Simulation summary

Sn2Si6C7Ge (space group P3m1), +2.4% biaxial strain in the (0001) plane
functional: PET-MAD-S 1.6 (machine-learned potential)
strain-induced change in total energy: 17.01 meV per atom
direction-averaged in-plane stress σip (positive for tension): 8.529 GPa

Li2TaNbO6 (space group P4/m), at 4 GPa
functional: GGA-PBEsol
length of lattice vector a: 5.313 angstrom
unit-cell edge length c: 3.893 angstrom
density: 5.798 g/cm³
mean distance to the closest neighbouring atom: 2.032 angstrom
min. Nb–1NN distance: 1.946 angstrom
longest Nb bond length in the first coordination shell: 1.965 angstrom

PtS2, sheet, +4.8% biaxial strain in its plane
functional: rSCAN
VBM depth below vacuum: 6.6 eV

β-MoSi2 (space group P6222)
functional: CHGNet 0.3.0 (machine-learned potential)
cell volume per atom: 14 Å^3/atom
experimental value: MoSi2 (I4/mmm): volume 13.42 Å³/atom (diffraction)

WZrS2Te2 (space group P-6m2)
functional: r²SCAN+rVV10
cell volume per atom: 23 Å^3/atom

Pb2Bi2Se5 (space group P-3m1)
functional: rev-vdW-DF2
heat of formation: -0.5 eV per atom

15R-zinc sulfide, at a pressure of 6 GPa
functional: mBJ
calculated electronic band gap: 4.1 eV
experimental value: ZnS (phase not stated) at ambient pressure: band gap 3.68 eV (300 K)

CuGaF4 (space group R-3m)
functional: r²SCAN+rVV10
largest single-site spin moment (m_max): 0.100 μ_B